## BaLaS2F (#129), (100) facet, thickness t = 6.3 Å
r2SCAN+SOC results
ionization energy: 4.23 eV

## zincblende magnesium selenide, Cr substituting for Mg (CrMg), substitution level 1/27
r2SCAN results
net spin moment of the cell: 4 μB
largest spin moment on one atom: 3.671 μB

## TaW8 (I4/mmm), neutral Ta-on-W antisite (next to 8 W), 27-atom cell, Ta-rich
PET-MAD-S 1.6 (machine-learned potential) results
formation energy: -0.30 eV

## Ir4In3Sn3 (#10)
r2SCAN+rVV10 results
density of states within about 0.4 eV of the Fermi level: 0.335 states/eV per atom

## Sr3PdP4 (#71)
HISS results
remark: doubtful
calculated smallest direct gap: 0.346 eV

## ordered InAs0.4Sb0.6 (#44), (010) facet, thickness t = 11.2 Å
rMS-RPBEl results
electron affinity: 4.11 eV

## IrRh6Co7 (#156)
OFR2 results
density of states within about 0.4 eV of the Fermi level: 1.191 states/eV per atom
spin polarisation near the Fermi level: -9.25 %
largest spin moment on one atom: 1.880 μB

## LuAgSn (#189)
r2SCAN results
lattice constant a: 7.267 Å
lattice constant c: 4.430 Å
expt.: a = 7.238, c = 4.425 Å (polycrystal, X-ray diffraction)

## WCo4Al (P-3m1), (10-10) surface, 4.0 Å film
r2SCAN results
net magnetic moment: 1.23 μB/atom

## V2NbMoTe8 (Pmm2)
r2SCAN results
density of states within about 0.4 eV of the Fermi level: 0.408 states/eV per atom
spin polarisation near the Fermi level: 10.78 %
largest spin moment on one atom: 1.315 μB

## Ir2PdSn4 (#166), (10-11) facet, thickness t = 10.8 Å
MS-PBEl results
remark: doubtful: it includes the strain energy of another functional's geometry
surface energy: 0.99 J/m2

## lithium carbodiimide (#139), (100) facet, thickness t = 7.3 Å
PBEsol results
calculated band gap: 3.63 eV

## CaCu2In (#51), (001) facet, thickness t = 21.5 Å
PBEsol+D3(BJ) results
density of states within about 0.2 eV of the Fermi level: 0.510 states/eV per atom

## AgZnGaSe3 (#8)
SevenNet-0 (machine-learned potential) results
shear modulus (Hill average): 14.34 GPa
Young's modulus (Hill average): 39.19 GPa
Poisson's ratio (Hill average): 0.366
longitudinal speed of sound in a polycrystal: 3.590 km/s
transverse speed of sound in a polycrystal: 1.648 km/s
elastic Debye temperature: 188.7 K

## InGa4P2As3 (I-4m2), neutral Li interstitial, 50-atom cell, from the pure elements
HSE06 results
remark: doubtful: it includes the strain energy of another functional's geometry
formation energy: 0.72 eV

## Cs3PtH5 (#127), Ag substituting for Pt (AgPt), substitution level 1/4
HSE06 results
calculated gap between filled and empty levels: 1.359 eV
net spin moment of the cell: 1 μB
largest spin moment on one atom: 0.200 μB

## Sr3AgIn, (001) slab, thickness ≈ 11 Å, indexed as {110} in the underlying tetragonal cell, Tl substituted for the outermost In
PBEsol results
remark: doubtful
density of states within about 0.2 eV of the Fermi level: 1.002 states/eV per atom

## RbKS (#62), (001) facet, thickness t = 9.4 Å
HSE06 results
calculated smallest direct gap: 2.476 eV

## Ga5AlN3As3 (P31m), (10-10) surface, 16.0 Å film
vdW-DF-cx results
work function: 4.25 eV

## Fe2Zn2OTe3 (#17), neutral Fe-site vacancy (VFe), 32-site supercell, all Δμ = 0 relative to the elemental phases
BEEF-vdW results
remark: doubtful: it includes the strain energy of another functional's geometry
formation energy: -1.20 eV

## BaAuZnGa2 (#119), (100) facet, thickness t = 4.6 Å
r2SCAN results
surface energy: 0.76 J/m2

## K2HfHF5 (Amm2)
PBEsol results
formation energy: -2.88 eV/atom

## Zr8Cu (#139)
r2SCAN results
volume: 21.9 Å³/atom

## TaIrCo4 (#216), neutral Ta-site vacancy (VTa), 24 atoms/cell
HISS results
remark: doubtful: the run may have ended in a false, metastable or unconverged electronic or spin state
density of states within about 0.4 eV of the Fermi level: 0.302 states/eV per atom
spin polarisation near the Fermi level: 12.16 %
net spin moment of the cell: 32.79 μB